CHGNet 0.3.0 (machine-learned potential) predicts that PtNi3Si4 [Pm] (-1.5% uniaxial strain parallel to [010]) has a volume per atom of 13.0 Å³ per atom. DFT-LDA predicts that Hf2NbO6 [P-3m1] has a N(E) within ~0.2 eV of EF of 0.684 states/eV per atom. revTPSS gives a sheet of InGa2Sb3Te9 (remark: doubtful: it includes the strain energy of another functional's geometry) a ΔHf of -0.15 eV per atom. SevenNet-0+D3(BJ) (machine-learned potential) gives LiBiHf2O6 [P4/mmm] a volume per atom of 13.5 Å³ per atom. MACE-MPA-0 (machine-learned potential) predicts that LuNi2B2C [I4/mmm] has a volume per atom of 10.5 Å³ per atom. GGA-PBE predicts that beta-cristobalite SiO2 [I-42d] (remark: without LO-TO splitting) has a highest optical phonon frequency at Γ of 1102 cm^-1. Measurements on SiO2 (rutile (stishovite), P42/mnm) find a highest zone-centre phonon of 967 cm⁻¹ (Raman scattering). GGA-PBEsol gives B2AlSb3 [Imm2] a ΘD (elastic) of 377.7 K. GGA-PBEsol predicts that ordered Sr0.5Ca0.5RuO3 [I-42m] (+2% uniaxial strain parallel to [100]) has a N(E) within ~0.2 eV of EF of 0.805 states/eV per atom. PET-MAD-S 1.6 (machine-learned potential) gives hcp Cd [P63/mmc] (+1.5% uniaxial strain parallel to [11-20]) a volume per atom of 22.2 Å³ per atom. In experiments on unstrained Cd (P63/mmc), the volume is 21.59 Å³/atom (diffraction). HSE06@PBE predicts that ordered Ga0.75Al0.25P [P3m1] has a theoretical lowest direct bandgap of 2.309 eV. GGA-PBE gives Sb4Bi3Br3 [C2/m] (4 GPa) a volume per atom of 30.1 Å³ per atom. PW91 predicts that hcp Mg [P63/mmc] (at 6 GPa) has a mean Fermi velocity ⟨vF⟩ of 9.837 10⁵ m/s. HSE predicts that InB3Sb4 [P-43m] has a theoretical bandgap of 0.00 eV. GGA-PBEsol gives ordered Ni2Hf0.5Zr0.5Si2 [Cmmm] a theoretical bandgap of 0.00 eV. r2SCAN+D3(BJ) gives Mo4Se3S5 [Cm] (-3.6% biaxial strain in the (100) plane) a theoretical bandgap of 1.13 eV. DFT-LDA gives LiAg3O2 [Pn-3m] a N(E) within ~0.4 eV of EF of 0.530 states/eV per atom.